DFT results

GaAl<sub>2</sub>N<sub>3</sub> (space group I-4m2), -3% uniaxial strain along [001] by PBEsol on HSE06 bands+SOC -> electron mobility averaged over all directions at 300 K 577.7 cm² V⁻¹ s⁻¹, electron mobility parallel to the applied stress at 300 K 463.2 cm² V⁻¹ s⁻¹, μ<sub>n</sub> (⊥ stress, avg., 300 K) 634.9 cm² V⁻¹ s⁻¹, orientation-averaged mobility of holes at 300 K 36.66 cm² V⁻¹ s⁻¹, hole mobility parallel to the applied stress at 300 K 38.12 cm² V⁻¹ s⁻¹, mean hole mobility transverse to the applied stress at 300 K 35.94 cm² V⁻¹ s⁻¹
NaPSe<sub>2</sub> (space group R-3m) by DFT (PBEsol) (remark: doubtful; without LO-TO splitting) -> highest optical phonon frequency at Γ 323 1/cm
ilmenite magnesium metatitanate, -2.4% uniaxial strain along [1-100] by AM05 -> average volume per atom 10.2 Å³ per atom; vs experiment: unstrained MgTiO3 (R-3): volume 10.25 Å³/atom (diffraction)
Ta<sub>5</sub>W<sub>2</sub> (space group R-3m) by PET-OMAD-S (machine-learned potential) -> wavenumber of the lowest-lying optical phonon at the Brillouin zone centre (negative if imaginary) 87.34 1/cm
ordered CdSn<sub>0.5</sub>Si<sub>0.5</sub>Bi<sub>2</sub> (space group I-4) by DFT (PBEsol) -> average volume per atom 35.2 Å³ per atom
Cs<sub>3</sub>Au<sub>2</sub>Br (space group Immm) by vdW-DF3-opt2 -> wavenumber of the lowest-lying optical phonon at the Brillouin zone centre (negative if imaginary) 21.44 1/cm
ScCuSe2 (space group P-421m) by GW (G0W0 from r2SCAN) -> calculated band gap E<sub>g</sub> 1.57 eV
MgV2Rh3 (space group P4/mmm) by hybrid DFT (HSE06) (remark: doubtful: it includes the strain energy of another functional's geometry) -> formation energy -0.60 eV atom⁻¹
calcium sulphate (CaSO<sub>4</sub>) (space group Pmn2<sub>1</sub>) by hybrid DFT (HSE06) -> calculated band gap E<sub>g</sub> 7.93 eV
ordered CuIn<sub>0.5</sub>Ga<sub>0.5</sub>Te<sub>2</sub> (space group I-42m) by DFT (r2SCAN) (remark: without LO-TO splitting) -> highest optical phonon frequency at Γ 214 1/cm
Cs<sub>2</sub>SrF<sub>4</sub> (space group I4/mmm), at 1 GPa by DSH -> calculated band gap E<sub>g</sub> 11.36 eV
ordered AlP<sub>0.6</sub>As<sub>0.4</sub> (space group C2) by DFT (r2SCAN) -> wavenumber of the lowest-lying optical phonon at the Brillouin zone centre (negative if imaginary) 135.9 1/cm, orientationally averaged electronic relative permittivity ε<sub>r</sub>,∞ 7.686, isotropically averaged refractive index n(λ → ∞) 2.772